NaAlSi (space group P4/nmm), -0.5% (110) biaxial strain by PBE -> cell parameter a 4.131 Å, unit-cell parameter c 7.312 Å, volumetric mass density 2.078 g cm⁻³, average nearest-neighbour interatomic distance 2.754 Å, smallest first-neighbour distance of silicon 2.572 Å, distance from Si to its farthest first-shell neighbor 2.572 Å [expt.: unstrained NaAlSi (anti-PbFCl type, P4/nmm): a = 4.122, c = 7.363 Å (single crystal, single-crystal XRD)]
Zr3GeO8 (space group Pmmm) by r2SCAN -> cell parameter a 3.174 Å, b lattice parameter 6.714 Å, unit-cell parameter c 6.807 Å, volumetric mass density 5.429 g cm⁻³, average nearest-neighbour interatomic distance 2.023 Å, smallest first-neighbour distance of zirconium 2.052 Å
Sb2Te3 (space group R-3m) by PBE+D3(BJ) -> cell parameter a 4.274 Å, unit-cell parameter c 29.82 Å, volumetric mass density 6.614 g cm⁻³, average nearest-neighbour interatomic distance 3.035 Å [expt.: a = 4.271, c = 30.459 Å (single crystal, single-crystal XRD), density 6.505 g/cm³ (trigonal)]
Ga3PAsSb (space group Imm2) by PBEsol -> cell parameter a 4.060 Å, b lattice parameter 4.061 Å, unit-cell parameter c 17.17 Å, volumetric mass density 5.124 g cm⁻³, average nearest-neighbour interatomic distance 2.455 Å, smallest first-neighbour distance of antimony 2.588 Å
crednerite CuMnO2 by PBEsol -> cell parameter a 5.527 Å, b lattice parameter 2.875 Å, unit-cell parameter c 5.841 Å, volumetric mass density 5.537 g cm⁻³, average nearest-neighbour interatomic distance 1.847 Å, conventional unit-cell parameter β 103.6 ° [expt.: a = 5.592, b = 2.883, c = 5.892 Å (on the paper's own axes), density 5.34 g/cm³ (crednerite)]
Co2P (space group Pnma), -2.25% axial strain in the [001] direction by PBEsol -> cell parameter a 5.476 Å, b lattice parameter 3.490 Å, unit-cell parameter c 6.385 Å, volumetric mass density 8.102 g cm⁻³, average nearest-neighbour interatomic distance 2.136 Å, smallest first-neighbour distance of phosphorus 2.101 Å [expt.: Co2P (oP12, Pnma): a = 5.67 Å (on the paper's own axes); unstrained Co2P (Pnma): density 7.4 g/cm³ (pycnometry)]
Sc2InGaO6 (space group Cm) by PBE -> cell parameter a 11.46 Å, b lattice parameter 3.217 Å, unit-cell parameter c 7.084 Å, volumetric mass density 4.905 g cm⁻³, average nearest-neighbour interatomic distance 1.996 Å, conventional unit-cell parameter β 106.2 °
InGaAlP3 (space group P3m1) by PBEsol -> cell parameter a 3.955 Å, unit-cell parameter c 9.705 Å, volumetric mass density 3.845 g cm⁻³, average nearest-neighbour interatomic distance 2.384 Å
Ta3SbO10 (space group Pm), +1.6% axial strain in the [100] direction by PBEsol -> cell parameter a 5.369 Å, b lattice parameter 3.546 Å, unit-cell parameter c 12.38 Å, volumetric mass density 5.810 g cm⁻³, average nearest-neighbour interatomic distance 1.880 Å, smallest first-neighbour distance of oxygen 1.823 Å
hexagonal diamond Si (space group P63/mmc), +1.2% uniaxial strain along [1-100] by PBEsol -> cell parameter a 3.858 Å, unit-cell parameter c 6.316 Å, volumetric mass density 2.309 g cm⁻³, average nearest-neighbour interatomic distance 2.352 Å, smallest first-neighbour distance of silicon 2.352 Å, distance from Si to its farthest first-shell neighbor 2.367 Å [expt.: unstrained Si (amorphous): density 2.3 g/cm³ (298 K); unstrained Si (δ-Si, α-La type, P63/mmc): a = 3.8, c = 6.28 Å (decompressed from β-Si)]
In2GaAlS6 (space group P-6m2), at 4 GPa by PBEsol -> cell parameter a 3.890 Å, unit-cell parameter c 15.09 Å, volumetric mass density 4.358 g cm⁻³, average nearest-neighbour interatomic distance 2.392 Å, smallest first-neighbour distance of sulfur 2.246 Å, distance from S to its farthest first-shell neighbor 2.620 Å
ScNbInC (space group P6_3mc) by PBE -> cell parameter a 3.249 Å, unit-cell parameter c 14.86 Å, volumetric mass density 6.472 g cm⁻³, average nearest-neighbour interatomic distance 2.435 Å
CoNiCu2 (space group P4mm), -1.2% biaxial strain in the (001) plane by LDA -> cell parameter a 2.418 Å, unit-cell parameter c 7.102 Å, volumetric mass density 9.787 g cm⁻³, average nearest-neighbour interatomic distance 2.401 Å, smallest first-neighbour distance of copper 2.418 Å, distance from Cu to its farthest first-shell neighbor 2.506 Å
ZrNi4Sn (space group F-43m) by PBEsol -> cell parameter a 6.835 Å, volumetric mass density 9.251 g cm⁻³, average nearest-neighbour interatomic distance 2.552 Å
HfZr2S6, sheet by PBEsol -> cell parameter a 3.620 Å, b lattice parameter 18.80 Å, average nearest-neighbour interatomic distance 2.536 Å, vertical distance between the top and bottom atoms 2.909 Å, smallest first-neighbour distance of hafnium 2.524 Å, distance from Hf to its farthest first-shell neighbor 2.531 Å
WN2 (space group P-6m2), +1% axial strain in the [1-100] direction by PBEsol -> cell parameter a 2.916 Å, unit-cell parameter c 3.883 Å, volumetric mass density 12.38 g cm⁻³, average nearest-neighbour interatomic distance 1.634 Å, smallest first-neighbour distance of nitrogen 1.411 Å, distance from N to its farthest first-shell neighbor 1.411 Å [expt.: unstrained WN2 (hexagonal): density 7700 kg/m³]
CrTaTe4 (space group P2/m), -1% axial strain in the [010] direction by rev-vdW-DF2 -> cell parameter a 6.422 Å, b lattice parameter 3.693 Å, unit-cell parameter c 6.721 Å, volumetric mass density 7.743 g cm⁻³, average nearest-neighbour interatomic distance 2.725 Å, smallest first-neighbour distance of tantalum 2.774 Å
SnPtS4 (space group Imma) by PBEsol -> cell parameter a 7.107 Å, b lattice parameter 7.314 Å, unit-cell parameter c 10.10 Å, volumetric mass density 5.591 g cm⁻³, average nearest-neighbour interatomic distance 2.411 Å, smallest first-neighbour distance of tin 2.552 Å
MgZnO2 (space group Pmn2_1) by PBE -> cell parameter a 3.294 Å, b lattice parameter 5.558 Å, unit-cell parameter c 5.603 Å, volumetric mass density 3.939 g cm⁻³, average nearest-neighbour interatomic distance 1.970 Å, minimum distance from Zn to any other atom 1.972 Å
Ru2IrNi (space group Pmm2) by PBEsol -> cell parameter a 2.684 Å, b lattice parameter 4.195 Å, unit-cell parameter c 4.580 Å, volumetric mass density 14.59 g cm⁻³, average nearest-neighbour interatomic distance 2.576 Å, smallest first-neighbour distance of iridium 2.563 Å
In8GeSiO16 (space group P-1), at 6 GPa by PBEsol -> cell parameter a 6.306 Å, b lattice parameter 6.450 Å, unit-cell parameter c 8.260 Å, volumetric mass density 6.627 g cm⁻³, average nearest-neighbour interatomic distance 1.960 Å
MgZn2O3 (space group I-4m2), +2.4% (001) biaxial strain by PBEsol -> cell parameter a 3.315 Å, unit-cell parameter c 12.98 Å, volumetric mass density 4.728 g cm⁻³, average nearest-neighbour interatomic distance 1.978 Å, smallest first-neighbour distance of zinc 1.980 Å, distance from Zn to its farthest first-shell neighbor 1.982 Å
ZrMoO5 (space group Pm) by PBE -> cell parameter a 3.975 Å, b lattice parameter 3.795 Å, unit-cell parameter c 6.591 Å, volumetric mass density 4.511 g cm⁻³, average nearest-neighbour interatomic distance 1.891 Å, conventional unit-cell parameter β 98.44 °
NiFe (space group C2/m), +0.8% axial strain in the [001] direction by PBE -> cell parameter a 8.315 Å, b lattice parameter 2.511 Å, unit-cell parameter c 4.428 Å, volumetric mass density 8.354 g cm⁻³, average nearest-neighbour interatomic distance 2.458 Å, smallest first-neighbour distance of nickel 2.458 Å [expt.: unstrained NiFe (tetrataenite, P4/mmm): density 8.275 g/cm³ (calculated from cell)]
Ga4TeSe3 (space group P3m1) by PBE+D3(BJ) -> cell parameter a 3.857 Å, unit-cell parameter c 15.99 Å, volumetric mass density 5.188 g cm⁻³, average nearest-neighbour interatomic distance 2.486 Å, smallest first-neighbour distance of gallium 2.436 Å, distance from Ga to its farthest first-shell neighbor 2.619 Å
Ag3In4 (space group I4/mmm), -0.75% axial strain in the [001] direction by r2SCAN -> cell parameter a 3.367 Å, unit-cell parameter c 27.11 Å, volumetric mass density 8.462 g cm⁻³, average nearest-neighbour interatomic distance 3.005 Å, smallest first-neighbour distance of indium 2.958 Å, distance from In to its farthest first-shell neighbor 3.367 Å
InGaZnO4 (space group R3m), +0.8% axial strain in the [11-20] direction by PBE -> cell parameter a 3.359 Å, unit-cell parameter c 26.09 Å, volumetric mass density 6.099 g cm⁻³, average nearest-neighbour interatomic distance 2.011 Å, smallest first-neighbour distance of indium 2.212 Å, distance from In to its farthest first-shell neighbor 2.228 Å [expt.: InGaZnO4 (R-3m): density 6.1 g/cm³ (single crystal, epitaxial film, X-ray reflectivity)]
YScSi2O7 (space group C2), ordering with C2 symmetry, 100% of pairs unlike by r2SCAN -> cell parameter a 6.716 Å, b lattice parameter 8.678 Å, unit-cell parameter c 4.684 Å, volumetric mass density 3.752 g cm⁻³, average nearest-neighbour interatomic distance 1.724 Å
CeRhIn5 (space group P4/mmm), -2.4% biaxial strain in the (001) plane by PBE -> cell parameter a 4.599 Å, unit-cell parameter c 7.721 Å, volumetric mass density 8.306 g cm⁻³, average nearest-neighbour interatomic distance 2.898 Å, smallest first-neighbour distance of indium 2.756 Å, distance from In to its farthest first-shell neighbor 3.282 Å [expt.: unstrained CeRhIn5 (tetragonal HoCoGa5-type, P4/mmm): a = 4.638, c = 7.521 Å (single crystal, 1.9 K, single-crystal neutron diffraction)]
Mg2PdZn (space group P4/mmm) by PBEsol -> cell parameter a 3.209 Å, unit-cell parameter c 6.335 Å, volumetric mass density 5.611 g cm⁻³, average nearest-neighbour interatomic distance 2.744 Å, smallest first-neighbour distance of palladium 2.719 Å, distance from Pd to its farthest first-shell neighbor 2.719 Å
Li2FeNiO4 (space group I-4m2), -1.6% (110) biaxial strain by PBEsol -> cell parameter a 3.993 Å, unit-cell parameter c 7.992 Å, volumetric mass density 5.017 g cm⁻³, average nearest-neighbour interatomic distance 1.906 Å, smallest first-neighbour distance of lithium 1.999 Å, distance from Li to its farthest first-shell neighbor 2.140 Å
ZrNbSi2 (space group Pmmm), at 7.5 GPa by PBEsol -> cell parameter a 3.655 Å, b lattice parameter 3.784 Å, unit-cell parameter c 4.531 Å, volumetric mass density 6.367 g cm⁻³, average nearest-neighbour interatomic distance 2.631 Å, smallest first-neighbour distance of zirconium 2.631 Å